compound	symmetry	system	functional	average volume per atom [Å³/atom]	experiment
Pb2HfTiO6	Pmm2	(001)-plane biaxial strain: +0.8%	DFT-PBE	14.0	-
WS2	P63/mmc	(0001)-plane biaxial strain: +3%	PBE+D3(BJ)	18.3	unstrained WS2 (P63/mmc): volume 17.68 Å³/atom (diffraction)
GaAlO3	R3m	(0001)-plane biaxial strain: -2%	TPSS	9.6	-
In2PAs	Cm	-	GFN1-xTB (tight binding)	27.2	-
Sr2Rh3Ni6	R-3c	-	DFT-PBE	16.6	-
tetragonal PbTiO3	P4mm	at 16 GPa	AM05	11.3	PbTiO3 (P4mm) at ambient pressure: volume 12.66 Å³/atom (90 K, diffraction)
PdPb2	I4/mcm	-	PET-OMat-S (machine-learned potential)	24.5	volume 22.95 Å³/atom (diffraction)
B2NP	P3m1	-	DFT-PBEsol	8.7	-
Cd2Mg2S3Te	Pmmm	-	DFT (LDA)	20.4	-
NaScHf2O6	Pmm2	at 3 GPa	PET-MAD-S 1.6 (machine-learned potential)	13.3	-
TaNbO5	Pm	-	DFT-PBE	14.1	-
rock salt YN	-	-	LAK	15.1	volume 14.65 Å³/atom (diffraction)